When Gd2MgGe2H (space group P4/mbm, tetragonal) is calculated with r2SCAN, the volume per atom is 19 Å³ per atom.
When NaEuAu3P2 (space group R-3m, rhombohedral) is calculated with r2SCAN, the E_f is -0.6 eV per atom.
When K2CuMnF6 (space group P4/mmm) is calculated with r²SCAN+U, the E_f is -2.7 eV per atom.
We ran r2SCAN on ε-NbN (space group P63/mmc) and found that its modulus of elasticity in shear is 221 GPa and its E-modulus is 543 GPa. Experiment gives NbN (hexagonal epsilon-NbN, P63/mmc) a shear modulus of 200.5 GPa (ceramic, 300 K, ultrasonic interferometry). Experiment gives NbN (ε, hexagonal, P63/mmc) a Young's modulus of 480 GPa.
We ran r²SCAN+U on FeTcO4 (space group C2/m) and found that its modulus of elasticity in shear is 91 GPa and its E-modulus is 240 GPa.
When YScNb2N4 (space group P-3m1, trigonal) is calculated with r2SCAN, the volume per atom is 11 Å³ per atom.
When MoSI (space group F-43m, cubic) is calculated with r²SCAN+rVV10, the E_f is -0.7 eV per atom.
When GdRe4GeSi (space group Amm2, orthorhombic) is calculated with r2SCAN, the maximum local moment m_max is 7.07 μB, the μ0M is 0.00 T, the magnitude of the spin polarization at the Fermi level is 0.0 % and the energy gain of the FM state over the most stable alternative spin configuration is -3 meV per magnetic atom.